Calculated properties

1. wurtzite AlAs [P6₃mc, no. 186]: PET-MAD-S 1.6 (machine-learned potential) volume 23 Å³ per atom; vs measured: AlAs (F-43m): volume = 22.67 Å³/atom (diffraction)